DFT results

According to DFT (LDA), BGaP2 (P-4m2) has an elastic constant C33 of 238.2 GPa, an elastic constant C44 of 105.2 GPa, a Poisson's ratio (Hill average) of 0.214, a Vickers hardness (empirical estimate) of 13.17 GPa, a longitudinal speed of sound in a polycrystal of 7.830 km/s and a transverse speed of sound in a polycrystal of 4.722 km/s.
Experimentally, unstrained CdS (P63mc) has a volume of 25.12 Å³/atom (diffraction). According to Stillinger-Weber (force field), wurtzite CdS (P6_3mc) (+1.5% biaxial strain in the (0001) plane) has a volume of 25.4 Å³ per atom.
According to DFT-HSE06, BeHgS2 (P3m1) has a calculated band gap of 1.82 eV.
Measurements on CaMg2As2 (P-3m1) find a volume of 23.26 Å³/atom (diffraction). According to PET-OMat-S (machine-learned potential), CaMg2As2 (P-3m1) has a volume of 23.8 Å³ per atom.